DFT results

Crystal  Space group  System  Theory  Remark  Volume [Å³ per atom]  observed
In3GaN2SbP  Cm, No. 8  -  DFT (PBEsol)  -  20.5  -
MgZrIrRh  F-43m, No. 216  -  hybrid DFT (HSE06)  -  16.0  -
orthorhombic silicon disulfide  -  -  DFT (LDA)  doubtful: it relaxed to a cell whose proportions differ from the given one's by over 8%  22.3  volume 24.65 Å³/atom (diffraction)
Hf4InC2As  P-6m2, No. 187  -  DFT (LDA)  -  16.0  -
Zn5SSe4  R3m  +1.2% biaxial strain in the (11-20) plane  Stillinger-Weber (force field)  -  22.5  -
B2 nickel monoaluminide  Pm-3m, No. 221  -  PET-MAD-S 1.6 (machine-learned potential)  -  11.7  volume 11.96 Å³/atom (diffraction)
LaAl2C2  P-3m1, No. 164  -  rMS-RPBEl  -  14.1  -
Mo6RuCo  Pm-3, No. 200  -  hybrid DFT (HSE06)  doubtful  14.8  -
delafossite copper aluminum oxide  R-3m, No. 166  +2% (10-10) biaxial strain  DFT (LDA)  -  9.9  unstrained CuAlO2 (R-3m): volume 10.04 Å³/atom (diffraction)
HfAg5  P4/mmm, No. 123  -  DFT (PBEsol)  -  17.4  -
IrRhZnAl  F-43m, No. 216  -  PET-MAD-S 1.6 (machine-learned potential)  -  13.4  -
Li2ZnSiS4  I-4, No. 82  -  PET-OMAD-S (machine-learned potential)  -  19.0  -
Be2SnZn2Se5  Imm2, No. 44  -  hybrid DFT (HSE06)  -  22.3  -
magnesium oxide  P3m1, No. 156  -  rigid-ion Morse (force field)  -  12.1  MgO (Fm-3m): volume 9.34 Å³/atom (300 K, diffraction)
HfZr2B2  C2/m, No. 12  -  r2SCAN+SOC  -  16.9  -
hafnon (hafnium silicate)  -  +2% (100) biaxial strain  DFT (PBEsol)  -  11.1  unstrained HfSiO4 (I41/amd): volume 10.73 Å³/atom (diffraction)
titanium nitride  -  +1.2% (111) biaxial strain  LAK  -  9.9  unstrained TiN (Fm-3m): volume 9.51 Å³/atom (diffraction)
Sr2NiGe  R3m, No. 160  -  DFT (PBEsol)  -  30.4  -
Cd4Zn3S5Te2  R3m, No. 160  -1% (0001) biaxial strain  hybrid DFT (HSE06)  -  25.2  -
InGaS2Te  Cc, No. 9  -  DFT (r2SCAN)  -  28.9  -
AuCuIn2Te4  I-42m, No. 121  -  hybrid DFT (HSE06)  -  31.7  -
CsSbS2  R3m, No. 160  -  MACE-MPA-0 (machine-learned potential)  -  30.3  CsSbS2 (P21/c): volume 32.64 Å³/atom (diffraction)
nickel germanide  P4/nmm, No. 129  -4.5% (110) biaxial strain  DFT (r2SCAN)  -  12.2  unstrained NiGe (Pnma): volume 13.40 Å³/atom (diffraction)
In4AlN5  Imm2, No. 44  uniaxially strained by +2.4% along [010]  DFT (r2SCAN)  -  14.5  -